Calculated properties

compound, symmetry, system, functional, remark, result, measured
TiSiO4, "Cmmm, No. 65", -, r2SCAN, -, polycrystalline shear wave velocity 6.151 km s⁻¹; θ_D from elastic constants 973.5 K, -
TiWCuNi, "F-43m, No. 216", -, PBEsol, -, mean density of states in a window of roughly ±0.2 eV centred on E_F 1.334 states/eV per atom; average band velocity magnitude at E_F 2.097 10⁵ m/s; spin polarization ratio near the Fermi energy -5.33 %; largest single-site spin moment (m_max) 0.194 μ_B, -
Mg2Ni3N, R-3m, -, SevenNet-0 (machine-learned potential), -, lowest zone-center optical phonon frequency (negative if imaginary) -269.2 cm⁻¹, -
ordered Ga0.25Al0.75As, "P-43m, No. 215", -, PBEsol, -, "Hill-averaged Poisson ratio 0.264; Vickers hardness (empirical model) 6.047 GPa; speed of sound (longitudinal, polycrystalline) 5.526 km s⁻¹; polycrystalline shear wave velocity 3.131 km s⁻¹; θ_D from elastic constants 365.1 K", -
L12 AuCu3, -, under 4 GPa, EAM (force field), -, atomic volume 12.8 Å³/atom, AuCu3 (Pm-3m) at ambient pressure: volume 13.08 Å³/atom (diffraction)
zinc-blende CdS, -, under 4 GPa, SCAN, -, electron band mass 0.15 m₀, "CdS (wurtzite, P63mc) at ambient pressure: electron mass 0.21 m_e (300 K)"
Ga2AlSb3, Imm2, -, PBEsol, without LO-TO splitting, highest Γ-point phonon frequency 314 cm⁻¹, -
HfRh3, "Pm-3m, No. 221", -, PBE, -, mean density of states in a window of roughly ±0.2 eV centred on E_F 0.853 states/eV per atom; average band velocity magnitude at E_F 4.414 10⁵ m/s, -
ordered ZnSe0.5Te0.5, "P-4m2, No. 115", -, PBEsol, -, K_0 57 GPa, -
ZrNi2Si2, "I4/mmm, No. 139", -, r2SCAN, doubtful: it includes the strain energy of another functional's geometry, formation enthalpy -0.85 eV atom⁻¹, -
TiMo2Pt, "P42/mmc, No. 131", -, EAM (force field), -, K_0 210 GPa, -
B20 CoSi, "P213, No. 198", under 4.5 GPa, PBEsol, -, calculated E_gap 0.00 eV, -